indium gallium aluminum phosphide InGaAlP3 [P3m1, no. 156]
functional: PET-OMat-S (machine-learned potential)
volume: 22.6 Å³ per atom

marcasite-type ruthenium diarsenide
functional: GGA-PBEsol
volume: 16.6 Å³ per atom
experiment: volume = 16.61 Å³/atom (diffraction)